Formula & Symmetry & Case & experiment & Theory & Remark & Volume per atom [Å³/atom] \\
\hline
PdNi3Ge2 & P4mm & - & - & DFT-PBEsol & - & 12.7 \\
Co2HfGe2 & I4/mmm & - & - & DFT-PBEsol & - & 14.0 \\
Zn₂C₃ & C2/m & - & - & PET-OMat-S (machine-learned potential) & doubtful & 11.9 \\
BaPdRuGe₂ & I4̄m2 & - & - & DFT (LDA) & - & 20.2 \\
magnesium titanate (MgTiO₃) & Cmcm & - & MgTiO3 (R-3): volume 10.26 Å³/atom (diffraction) & SevenNet-0 (machine-learned potential) & - & 9.9 \\
Ba₃Sr₃Sn₂O₂ & R3̄m & superlattice with 2/2 periodicity & - & MACE-MPA-0 (machine-learned potential) & - & 30.3 \\
Ga₄TeSeS₂ & P3m1 & superlattice with 3/3 periodicity & - & rev-vdW-DF2 & - & 24.8 \\
Na4SiGeO6 & Cm & 2 + 2 superlattice & - & DFT (LDA) & - & 12.8 \\
NaLiCa₂Cl₆ & R3 & superlattice with 2/2 periodicity & - & DFT-HSE06 & - & 25.3 \\
Fe₃Co₂Ir₂Cu & P4/mmm & superlattice with 2/2 periodicity & - & MACE-MPA-0 (machine-learned potential) & - & 12.6 \\
Cs₂AuCuSe₂ & C2/m & - & - & r2SCAN+D4 & - & 37.6 \\
Cs₂Zn₂AsP & P3̄m1 & superlattice with 2/2 periodicity & - & PET-OMAD-S (machine-learned potential) & - & 28.6 \\
YLuLa6O2 & P4/mmm & 1 + 1 superlattice & - & DFT-r2SCAN & - & 27.8 \\
La₂SeSF₂ & P2₁/m & superlattice with 2/2 periodicity & - & DFT-PBEsol & - & 19.2 \\
MnFeNi4Si2 & P4/mmm & - & - & DFT-r2SCAN & doubtful & 11.2 \\
SrCu2O2 & I41/amd & - & - & rigid-ion Morse (force field) & doubtful: it relaxed to a cell whose proportions differ from the given one's by over 8% & 13.7 \\
NiHgGa & P42/mmc & - & - & DFT-r2SCAN & - & 17.4 \\
TiNbC & P3̄m1 & superlattice with 2/2 periodicity & - & DFT-HSE06 & - & 13.5 \\
CdPbAsP & I212121 & 1 + 1 superlattice & - & DFT-PBEsol & - & 28.0 \\
LiPdAu & Imma & superlattice with 1/1 periodicity & - & MS0 & - & 17.3 \\
Mg₂YSi₂ & I4/mmm & - & - & PET-OMat-S (machine-learned potential) & - & 20.2 \\
LaCoInGaBi & Pmmm & superlattice with 1/1 periodicity & - & DFT (LDA) & - & 22.7 \\
Ba₂Sr₂SeSTe₂ & Pm & superlattice with 2/2 periodicity & - & DFT-HSE06 & - & 36.3 \\
B2 PdCu & Pm-3m & - & volume 13.34 Å³/atom (diffraction) & EAM (force field) & - & 13.7 \\